First-principles data

Within MS-B86bl, Mo3VS8 [P-6m2, #187] (biaxial ε∥ = +1.5%, (0001) plane) is found to have a D(E) averaged from about 0.4 eV below to about 0.4 eV above EF of 0.111 states/eV per atom, a spin polarization P close to the Fermi level of -43.59 % and a largest local magnetic moment (spin contribution) of 0.988 Bohr magnetons. Ir12Co2Ni [I4/m] (+1.6% biaxial strain in the (001) plane, other dimensions held) was studied in GGA-PBEsol, where its D(E) averaged from about 0.4 eV below to about 0.4 eV above EF equals 1.174 states/eV per atom, its spin polarization P close to the Fermi level equals -3.08 %, its largest local magnetic moment (spin contribution) equals 1.335 Bohr magnetons, its strain energy Es equals 16.33 meV atom⁻¹ and its avg. in-plane stress (+ = tension) equals 11.81 GPa. Within WC, Co8Fe4Si3Ge [Pm-3m] is found to have a D(E) averaged from about 0.4 eV below to about 0.4 eV above EF of 1.153 states/eV per atom, a spin polarization P close to the Fermi level of -66.29 % and a largest local magnetic moment (spin contribution) of 2.731 Bohr magnetons. Within r2SCAN meta-GGA, ScPd [Cmmm, #65] is found to have a D(E) averaged from about 0.4 eV below to about 0.4 eV above EF of 0.639 states/eV per atom. Within BEEF-vdW, Ti4Ta4TeSe3 [I4mm, #107] is found to have a D(E) averaged from about 0.4 eV below to about 0.4 eV above EF of 0.659 states/eV per atom. Sn6Pb5Si5 [P3m1, #156] was studied in HLE17, where its D(E) averaged from about 0.4 eV below to about 0.4 eV above EF equals 0.234 states/eV per atom. Within GGA-PBEsol, GdCo2Ge2 [I4/mmm, #139] ([001]–[100] shear strain: +3%) is found to have a D(E) averaged from about 0.4 eV below to about 0.4 eV above EF of 0.729 states/eV per atom, a strain energy Es of 3.985 meV atom⁻¹ and a shearing stress (τ) of 2.780 GPa. Within v2-sregTM, CoIrAl [F-43m] (spins up-up-down) is found to have a D(E) averaged from about 0.4 eV below to about 0.4 eV above EF of 0.614 states/eV per atom, a spin polarization P close to the Fermi level of -20.64 % and a largest local magnetic moment (spin contribution) of 1.860 Bohr magnetons. Within vdW-DF2, CoFe3N4 [Amm2] is found to have a D(E) averaged from about 0.4 eV below to about 0.4 eV above EF of 0.616 states/eV per atom. Within GGA-PBEsol, Ti7Ni6 [R-3m] (+0.75% biaxial strain in the (0001) plane) is found to have a D(E) averaged from about 0.4 eV below to about 0.4 eV above EF of 1.221 states/eV per atom, a strain energy Es of 1.377 meV atom⁻¹ and an avg. in-plane stress (+ = tension) of 2.081 GPa. Sr2PtAuGa12 [I4/mmm, #139] (biaxial ε∥ = +2%, (100) plane) was studied in HSE06 hybrid DFT, where its D(E) averaged from about 0.4 eV below to about 0.4 eV above EF equals 0.247 states/eV per atom, its strain energy Es equals 5.805 meV atom⁻¹ and its avg. in-plane stress (+ = tension) equals 2.250 GPa. MnFe6Ge6 [P6/mmm, #191] was studied in GGA-PBEsol, where its D(E) averaged from about 0.4 eV below to about 0.4 eV above EF equals 0.872 states/eV per atom, its spin polarization P close to the Fermi level equals -49.11 % and its largest local magnetic moment (spin contribution) equals 3.490 Bohr magnetons. Within r2SCAN meta-GGA, LaCr7O12 [Im-3, #204] is found to have a D(E) averaged from about 0.4 eV below to about 0.4 eV above EF of 0.346 states/eV per atom, a spin polarization P close to the Fermi level of 100 % and a largest local magnetic moment (spin contribution) of 3.098 Bohr magnetons. Within MN15-L, SrCr4Se8 [R-3m, #166] (magnetic ordering: ferromagnetic) is found to have a D(E) averaged from about 0.4 eV below to about 0.4 eV above EF of 0.307 states/eV per atom, a spin polarization P close to the Fermi level of 80.23 % and a largest local magnetic moment (spin contribution) of 3.442 Bohr magnetons. Within GGA-PBEsol, SrCaPd8Sn4 [I422, #97] (at the lattice parameters of SrCaNi8Sn4) is found to have a D(E) averaged from about 0.4 eV below to about 0.4 eV above EF of 0.361 states/eV per atom. Within r²SCAN+rVV10, PtIn2 [I4/mcm, #140] (at the lattice parameters of RhIn2) is found to have a D(E) averaged from about 0.4 eV below to about 0.4 eV above EF of 0.428 states/eV per atom. ZrTiV2Pd12 [I4/mmm, #139] was studied in r²SCAN-L, where its D(E) averaged from about 0.4 eV below to about 0.4 eV above EF equals 0.557 states/eV per atom and its largest local magnetic moment (spin contribution) equals 1.574 Bohr magnetons. Within rVV10, Sr3In2O4Te2 [R-3m, #166] (at the lattice parameters of Sr3Bi2O4Te2) is found to have a D(E) averaged from about 0.4 eV below to about 0.4 eV above EF of 0.336 states/eV per atom. ordered Zn3Ga0.5Al0.5 [Cmmm, #65] (Cmmm-ordered) was studied in TASK, where its D(E) averaged from about 0.4 eV below to about 0.4 eV above EF equals 0.255 states/eV per atom. Within r²SCAN+rVV10, BaY2Se3 [P-3m1, #164] (C2/m-ordered) is found to have a D(E) averaged from about 0.4 eV below to about 0.4 eV above EF of 0.429 states/eV per atom. Within GGA-PBEsol, ordered Ta0.5Nb0.5B2 [Immm, #71] is found to have a D(E) averaged from about 0.4 eV below to about 0.4 eV above EF of 0.310 states/eV per atom and a ΔE vs. P6/mmm order of -1.063 meV atom⁻¹. Within r²SCAN+D3(BJ), NbSn2PtSe8 [P2/m, #10] (at the lattice parameters of NbSn2PtS8) is found to have a D(E) averaged from about 0.4 eV below to about 0.4 eV above EF of 0.305 states/eV per atom. Hf2MnPt9 [P4/mmm] (spins alternating (100) planes) was studied in GGA-PBEsol, where its D(E) averaged from about 0.4 eV below to about 0.4 eV above EF equals 0.570 states/eV per atom and its largest local magnetic moment (spin contribution) equals 3.990 Bohr magnetons. Within PBEsol+SOC, Pt6In8Si [R-3, #148] is found to have a D(E) averaged from about 0.4 eV below to about 0.4 eV above EF of 0.260 states/eV per atom. Within WC, Ti5Pb3 [P63/mcm, #193] is found to have a D(E) averaged from about 0.4 eV below to about 0.4 eV above EF of 1.073 states/eV per atom. Measurements on CaMn2P2 (P-3m1) find an ordered moment of 4.2 μB (for Mn, give or take 0.5, at a low temperature, by neutron diffraction, on a single crystal). CaMn2P2 [I4/mmm, #139] (opposite spins on successive (110) layers) was studied in r2SCAN meta-GGA, where its D(E) averaged from about 0.4 eV below to about 0.4 eV above EF equals 0.455 states/eV per atom and its largest local magnetic moment (spin contribution) equals 2.663 Bohr magnetons. SrCd2YTe4 [Cmmm] was studied in r2SCAN meta-GGA, where its D(E) averaged from about 0.4 eV below to about 0.4 eV above EF equals 0.258 states/eV per atom and its ΔE vs. P2/m order equals -67.33 meV atom⁻¹. ZrAuPb [Pnma, #62] (at the lattice parameters of ZrAuSn) was studied in MS-B86bl, where its D(E) averaged from about 0.4 eV below to about 0.4 eV above EF equals 0.394 states/eV per atom. Mn5Pt4Au [P4/mmm, #123] (magnetic ordering: ferromagnetic) was studied in DFT-LDA, where its D(E) averaged from about 0.4 eV below to about 0.4 eV above EF equals 0.729 states/eV per atom, its spin polarization P close to the Fermi level equals -30.41 % and its largest local magnetic moment (spin contribution) equals 3.756 Bohr magnetons. Within r²SCAN-L, Ca2PdPt5Al4 [Cmmm, #65] (remark: doubtful) is found to have a D(E) averaged from about 0.4 eV below to about 0.4 eV above EF of 0.271 states/eV per atom. Within rVV10, chromium titanium aluminium carbide [P63/mmc, #194] is found to have a D(E) averaged from about 0.4 eV below to about 0.4 eV above EF of 0.677 states/eV per atom, a spin polarization P close to the Fermi level of 16.60 % and a largest local magnetic moment (spin contribution) of 0.751 Bohr magnetons. Within r2SCAN meta-GGA, NbSn2 [Fddd, #70] (at a pressure of 4 GPa) is found to have a D(E) averaged from about 0.4 eV below to about 0.4 eV above EF of 0.480 states/eV per atom.